| crystal | space group | system | method | remark | volume [Å³/atom] | experiment |
|---|---|---|---|---|---|---|
| Nb | Im-3m | +1% biaxial strain in the (001) plane | optB88-vdW | - | 18 | unstrained Nb (Im-3m): volume = 18.56 Å³/atom (diffraction) |
| rocksalt GaN | Fm-3m, #225 | - | MACE-MPA-0 (machine-learned potential) | - | 10 | GaN (P63mc): volume = 11.52 Å³/atom (diffraction) |
| InGa2Al5N8 | P-42m, #111 | ε_biax = -1% in the (001) plane | PET-OMat-S (machine-learned potential) | - | 11 | - |
| CuAu-ordered Ga2SbAs | P-4m2 | +1.6% biaxial strain in the (110) plane | SCAN | - | 26 | - |
| YSc4InN6 | C2/m, #12 | - | DFT-PBEsol | - | 12 | - |
| Cd4HfSnO8 | P2/m | -0.5% biaxial strain in the (010) plane | MACE-MPA-0 (machine-learned potential) | - | 13 | - |
| MgPd2Sn2 | P4/nmm | - | SevenNet-0 (machine-learned potential) | - | 21 | - |
| InGa5PAs5 | Cm, #8 | - | MACE-MPA-0+D3(BJ) (machine-learned potential) | - | 23 | - |
| Sn2SiGe3 | Imm2 | +0.5% biaxial strain in the (001) plane | GFN1-xTB (tight binding) | - | 26 | - |
| rock-salt VC | Fm-3m | - | PET-OMat-S (machine-learned potential) | - | 9 | volume = 9.14 Å³/atom (diffraction) |
| NaCl-type SrS | - | - | r2SCAN+D3(BJ) | - | 27 | volume = 27.14 Å³/atom (diffraction) |
| PtV2P2Br2 | C2/m, #12 | - | DFT-PBE | - | 19 | - |
| vacancy-ordered double perovskite Cs2ZrCl6 | - | - | DFT-PBE | - | 34 | volume = 31.31 Å³/atom (diffraction) |
| CrPdOSe | Pm, #6 | - | PET-OMat-S (machine-learned potential) | doubtful: it relaxed to a cell whose proportions differ from the given one's by over 8% | 16 | - |
| Mo6IrPt | Pm-3, #200 | - | PET-OMat-S (machine-learned potential) | - | 16 | - |
| TiNbMo2 | Imm2, #44 | -1.6% [100] uniaxial strain | DFT-r2SCAN | - | 16 | - |